Simulation summary

[hybrid DFT (HSE06)] calcium copper silicide Ca₂Cu₃Si (R-3m): formation energy per atom = -0.17 eV per atom
[DFT (PBEsol)] barium zincate (Cmcm): average volume per atom = 15.3 Å³ per atom [measured: BaZnO2 (P3121): volume = 16.84 Å³/atom (diffraction)]
[PBEsol+DMFT] intermetallic TaRu₃Co₂ (P-6m2): maximum PM-phase persistent d-shell moment = 0.626 μ_B, largest equal-time local magnetic moment of any d shell = 1.627 μ_B, QP mass enhancement = 1.662
[DFT (PBEsol)] strontium iridium germanide SrIrGe₂ (R-3m), +2.25% biaxial (0001) strain at constant perpendicular cell length: average nearest-neighbor distance ⟨dNN⟩ = 2.722 Å, shortest Sr–neighbor distance in the first coordination shell = 3.167 Å, maximum first-shell bond length around strontium = 3.167 Å
[HSE06+D3(BJ)] titanium tin selenide Ti₂SnSe₆ (P-3m1): calculated electronic band gap = 0.22 eV
[DFT (PBEsol)] sodium lanthanum vanadium oxide NaLaVO₄ (P4/nmm), uniaxial strain ∥ [001]: -2.25% (remark: not the ground state): lowest zone-centre optic mode frequency (negative when imaginary) = 69.83 1/cm
[GFN1-xTB (tight binding)] NbPt₂S₅Se (P3m1) (remark: doubtful: it relaxed to a cell whose proportions differ from the given one's by over 8%; without LO-TO splitting): maximum zone-center phonon frequency (no LO-TO splitting) = 314 1/cm
[M06-2X] ordered AlP₀.₄As₀.₄Sb₀.₂ (Imm2), at p = 2 GPa: calculated electronic band gap = 3.64 eV
[LDA (VWN)] Ti2CuGe (P4/mmm), -0.5% biaxial strain in the (001) plane: DOS within ~0.2 eV of EF = 1.017 states/eV per atom, mean carrier speed at the Fermi energy = 2.609 10⁵ m/s
[DFT (LDA)] ScAsS3 (R3c): formation energy per atom = -1.07 eV per atom
[DFT (r2SCAN)] ordered Sc₀.₅Al₀.₅N (P4/nmm) (remark: doubtful: two programs disagree under PBEsol): lowest zone-centre optic mode frequency (negative when imaginary) = 95.52 1/cm
[DFT (LDA)] potassium pentafluoroaluminate (P4/mmm): formation energy per atom = -3.60 eV per atom
[DSH] zincblende beryllium selenide (F-43m), shear strain of +3.38% between the [001] and [110] directions: calculated electronic band gap = 3.82 eV [measured: unstrained BeSe (F-43m): band gap = 4.0 eV]
[GW (G₀W₀@PBE)] tetragonal tungsten(VI) oxide (P4/nmm), shear strain of +4.5% between the [001] and [110] directions: calculated Eg (direct) = 1.575 eV [measured: unstrained WO3 (P21/c): smallest direct gap = 3.5 eV (direct optical gap, photoelectrochemical)]
[r2SCAN+D3(BJ)] VReS₃Te (P3m1), lattice parameters set to MoReS₃Te values: average nearest-neighbor distance ⟨dNN⟩ = 2.426 Å, average of the 6 shortest interatomic distances from the V site = 2.360 Å
[hybrid DFT (HSE06)] intermetallic Mg₂Pd₃Zn (P4/mmm): single-crystal elastic constant C33 = 143.8 GPa, single-crystal elastic constant C44 = 64.05 GPa, VRH Poisson's ratio = 0.308, longitudinal wave velocity of the polycrystalline aggregate = 4.724 km s⁻¹, polycrystalline transverse sound velocity = 2.488 km s⁻¹, Debye temperature (elastic) = 334.2 K
[DFT (r2SCAN)] Zn₂Hg₄Se₅Te (P3m1), +3% biaxial (10-10) strain at constant perpendicular cell length (remark: without LO-TO splitting): maximum zone-center phonon frequency (no LO-TO splitting) = 198 1/cm
[DFT (r2SCAN)] lanthanum lutetium oxide LaLu₃O₆ (Pmn2₁), (100) biaxial strain, ε = +1%: a-axis length = 3.281 Å, b = 6.025 Å, lattice parameter c = 13.29 Å, volumetric mass density = 9.607 g cm⁻³, average nearest-neighbor distance ⟨dNN⟩ = 2.266 Å, shortest O–neighbor distance in the first coordination shell = 2.165 Å
[PBEsol+D3(BJ)] BAl₃N₃P (Amm2) (remark: doubtful: it includes the strain energy of another functional's geometry): formation energy per atom = -1.03 eV per atom
[DFT (r2SCAN)] intermetallic MgLaCuZn (F-43m): electron-phonon coupling strength λ = 0.457, electron mean free path at room temperature = 5.178 nm
[DFT (PBEsol)] lutetium rhodium platinum boride LuRh₂PtB (P4/mmm): formation energy per atom = -0.86 eV per atom
[hybrid DFT (HSE06)] TiSi2-type RuAl₂, -3% biaxial (001) strain at constant perpendicular cell length: calculated Eg (direct) = 1.863 eV, E(ε) − E(0) = 37.24 meV/atom, average in-plane normal stress (+ tensile, − compressive) = -15.84 GPa
[DFT (r2SCAN)] niobium molybdenum silicide NbMoSi₂ (P3m1), lattice parameters set to NbMoAs₂ values (remark: doubtful: the average over energy may be far from the value at the Fermi level itself, and can even change the other way): DOS within ~0.2 eV of EF = 0.639 states/eV per atom
[DFT (PBEsol)] HgCd₂S₂Se (Imm2): average volume per atom = 26.1 Å³ per atom
[GAM] palladium silver sulfide Pd₅AgS (P4/mmm), lattice parameters set to Pd₅AgSe values: calculated electronic band gap = 0.00 eV
[WC] barium zinc fluoride Ba₂ZnF₆ (P-3m1): calculated Eg (direct) = 5.780 eV
[r2SCAN+D3(BJ)] Sn₃PtS₆Se₂ (P3m1), uniaxial strain ∥ [11-20]: +1.2%: average transverse strain = -0.362 %
[OFR2] ruthenium monosilicide (Pnma): DOS within ~0.2 eV of EF = 0.682 states/eV per atom
[TASK] GaAl2BAs4 (R3m): electron band mass = 0.12 m_0
[OFR2] lead cadmium tin sulfide Pb₂CdSnS₄ (R3m): orientationally averaged effective hole mass (harmonic average) = 0.303 m_0
[PET-MAD-S 1.6 (machine-learned potential)] In4AlPN4 (Imm2): formation energy per atom = -0.29 eV per atom
[optB88-vdW] ordered In₀.₅Ga₀.₅S₀.₅Se₀.₅ (P6₃mc): electron band mass = 0.15 m_0